{"formula": "Ti₄Co₇Ni", "sg": "P2/m", "case": "at 20 GPa", "xc": "PBEsol", "remark": "without LO-TO splitting", "highest zone-center phonon [cm⁻¹]": 462}
{"formula": "Cu2O3", "sg": "Fdd2", "xc": "PET-OMAD-S (machine-learned potential)", "remark": "without LO-TO splitting", "highest zone-center phonon [cm⁻¹]": 617}
{"formula": "chalcopyrite BeSnP₂", "xc": "PET-OMAD-S (machine-learned potential)", "remark": "without LO-TO splitting", "highest zone-center phonon [cm⁻¹]": 592}
{"formula": "monoclinic silver(I) carbonate", "case": "at 10 GPa", "xc": "MACE-MPA-0 (machine-learned potential)", "remark": "without LO-TO splitting", "highest zone-center phonon [cm⁻¹]": 1487}
{"formula": "SrZn2SiAs", "sg": "I4mm", "xc": "PBEsol", "remark": "without LO-TO splitting", "highest zone-center phonon [cm⁻¹]": 283}
{"formula": "Pb4MgS5", "sg": "R-3m", "case": "at 0.5 GPa", "xc": "r2SCAN", "remark": "without LO-TO splitting", "highest zone-center phonon [cm⁻¹]": 287}
{"formula": "BaLuO₆I", "sg": "P312", "case": "+3% biaxial strain in the (0001) plane", "xc": "PBEsol", "remark": "without LO-TO splitting", "highest zone-center phonon [cm⁻¹]": 650}
{"formula": "IrAl5", "sg": "Pmmm", "case": "+2.4% biaxial strain in the (010) plane, other dimensions held", "xc": "HSE06", "remark": "without LO-TO splitting", "highest zone-center phonon [cm⁻¹]": 390}
{"formula": "tetradymite (Bi₂Te₂S)", "xc": "HSE06+D3(BJ)", "remark": "without LO-TO splitting", "highest zone-center phonon [cm⁻¹]": 208}
{"formula": "ditungsten nitride", "sg": "R3̄m", "case": "at 8 GPa", "xc": "HISS+SOC", "remark": "without LO-TO splitting", "highest zone-center phonon [cm⁻¹]": 704}
{"formula": "Ti₃Fe₂Ga", "sg": "P4/mmm", "xc": "r2SCAN", "remark": "without LO-TO splitting", "highest zone-center phonon [cm⁻¹]": 351}
{"formula": "ordered Hf₀.₅Zr₀.₅SeTe", "sg": "Pm", "xc": "rVV10", "remark": "without LO-TO splitting", "highest zone-center phonon [cm⁻¹]": 215}
{"formula": "InSnO3", "sg": "P-31m", "xc": "HSE06+D3(BJ)", "remark": "without LO-TO splitting", "highest zone-center phonon [cm⁻¹]": 743}
{"formula": "Pt₆CuSb", "sg": "Fm3̄m", "xc": "vdW-DF-C09", "remark": "without LO-TO splitting", "highest zone-center phonon [cm⁻¹]": 200}
{"formula": "Hg₂Zn₄S₅Se", "sg": "R3m", "case": "+2% biaxial strain in the (0001) plane", "xc": "Stillinger-Weber (force field)", "remark": "without LO-TO splitting", "highest zone-center phonon [cm⁻¹]": 443}
{"formula": "TiSnTe₄", "sg": "P3m1", "case": "-0.75% biaxial strain in the (0001) plane", "xc": "r2SCAN+rVV10", "remark": "without LO-TO splitting", "highest zone-center phonon [cm⁻¹]": 239}
{"formula": "FrNa₃I₄", "sg": "Cmmm", "xc": "PET-MAD-S 1.6 (machine-learned potential)", "remark": "without LO-TO splitting", "highest zone-center phonon [cm⁻¹]": 154}
{"formula": "sodium gallate", "sg": "R3̄m", "xc": "vdW-DF3-opt2", "remark": "doubtful; without LO-TO splitting", "highest zone-center phonon [cm⁻¹]": 550}
{"formula": "ordered Sn₀.₂₅Ge₀.₇₅S₀.₅Se₀.₅", "sg": "R3m", "xc": "r2SCAN", "remark": "doubtful: it relaxed to a cell whose proportions differ from the given one's by over 8%; without LO-TO splitting", "highest zone-center phonon [cm⁻¹]": 272}
{"formula": "Fe₂In₃", "sg": "P3̄m1", "xc": "HSEsol", "remark": "without LO-TO splitting", "highest zone-center phonon [cm⁻¹]": 243}
{"formula": "ordered AlP₀.₄As₀.₄Sb₀.₂", "sg": "R3m", "xc": "PBEsol", "remark": "without LO-TO splitting", "highest zone-center phonon [cm⁻¹]": 442}
{"formula": "Rb₂LiTlCl₆", "sg": "Fm3̄m", "case": "on the lattice of Cs2LiTlCl6", "xc": "PBEsol", "remark": "without LO-TO splitting", "highest zone-center phonon [cm⁻¹]": 263}
{"formula": "Lu₁₀CuAu", "sg": "I4/mmm", "case": "+1.2% uniaxial strain along [001]", "xc": "PBEsol", "remark": "without LO-TO splitting", "highest zone-center phonon [cm⁻¹]": 119}
{"formula": "molybdenum disilicide", "sg": "P4/mmm", "xc": "SevenNet-l3i5 (machine-learned potential)", "remark": "without LO-TO splitting", "highest zone-center phonon [cm⁻¹]": 456, "experimental value": "MoSi2 (I4/mmm): highest zone-centre phonon 440 cm⁻¹ (Raman scattering)"}
{"formula": "manganese aluminum", "sg": "Pm3̄m", "case": "+1% biaxial strain in the (111) plane", "xc": "HSE06", "remark": "without LO-TO splitting", "highest zone-center phonon [cm⁻¹]": 285}
{"formula": "InGaBi2S2", "sg": "Cm", "xc": "SevenNet-0+D3(BJ) (machine-learned potential)", "remark": "without LO-TO splitting", "highest zone-center phonon [cm⁻¹]": 277}
{"formula": "Mo₂RhCo", "sg": "Pmmm", "case": "+2.4% uniaxial strain along [001]", "xc": "PBEsol", "remark": "without LO-TO splitting", "highest zone-center phonon [cm⁻¹]": 219}
{"formula": "MoZn₂Ga", "sg": "P4/mmm", "xc": "HSE06", "remark": "without LO-TO splitting", "highest zone-center phonon [cm⁻¹]": 243}
{"formula": "chalcopyrite silver aluminum disulfide", "sg": "I4̄2d", "xc": "PBEsol", "remark": "without LO-TO splitting", "highest zone-center phonon [cm⁻¹]": 435}
{"formula": "Nb3MoCN2", "sg": "Immm", "xc": "PBEsol", "remark": "without LO-TO splitting", "highest zone-center phonon [cm⁻¹]": 704}
{"formula": "V₃ZnC₂", "sg": "P6₃/mmc", "xc": "PET-MAD-S 1.6 (machine-learned potential)", "remark": "without LO-TO splitting", "highest zone-center phonon [cm⁻¹]": 696}
{"formula": "Y₃CuAl₅", "sg": "P6̄2m", "xc": "PBEsol", "remark": "without LO-TO splitting", "highest zone-center phonon [cm⁻¹]": 304}